Simulation summary

Within DFT (PBE), Zn3S2Se in P3m1 is found to have a theoretical E_g^dir of 1.420 eV. tetragonal SiO2 in #141 was studied in PBE0, where its theoretical E_g^dir equals 9.688 eV. Experiment gives SiO2 (P42/mnm) an optical gap of 8.75 eV (single crystal, 290 K, optical absorption threshold).